1. rhombohedral ScInO3 in R3c: GGA-PBE lowest zone-center optical phonon frequency (negative if imaginary) 133.5 cm⁻¹
2. L12 ScPt3: GGA-PBE E_form -1.04 eV per atom [expt.: formation enthalpy = -380 kJ/mol]